Calculated properties

rhombohedral ordered CdSe0.5Te0.5 (R3m), -1.5% biaxial strain parallel to (0001) by PET-OMat-S (machine-learned potential) (remark: without LO-TO splitting) => highest phonon wavenumber at q = 0 (without LO–TO splitting) 165 cm⁻¹
rhombohedral ordered In1.5Ga0.5O3 (R3), +3% biaxial strain parallel to (0001), zero out-of-plane strain by PBE => average nearest-neighbour interatomic distance 2.125 Å, min. In–1NN distance 2.179 Å, maximum first-shell bond length around indium 2.365 Å
tetragonal Mg6Zn2PN (P4/mmm) by PET-OMat-S (machine-learned potential) => lowest Γ-point phonon frequency excluding acoustic modes (imaginary reported as negative) -152.6 cm⁻¹
hcp ruthenium (P63/mmc) by LDA (VWN) => calculated VBM–CBM gap 0.00 eV; vs measured: band gap = 0 eV (hexagonal, a metal, no gap)
tetragonal MnFePd3Ni3 (P-4m2), +1% biaxial strain parallel to (001) by PBEsol => lattice constant a 3.716 Å, length of lattice vector c 7.319 Å, volumetric mass density 9.961 g/cm³, average nearest-neighbour interatomic distance 2.552 Å, min. Mn–1NN distance 2.627 Å, maximum first-shell bond length around manganese 2.697 Å
trigonal ScInGaN3 (P-3m1) by PBE => volume per atom 11.4 Å^3/atom
Ti2P3I3 (Pm) by LDA (remark: doubtful: it includes the strain energy of another functional's geometry) => formation enthalpy -0.66 eV/atom
WSe2 (P42/mnm) by PBEsol => volume per atom 20.9 Å^3/atom; vs measured: WSe2 (P63/mmc): volume = 20.15 Å³/atom (diffraction)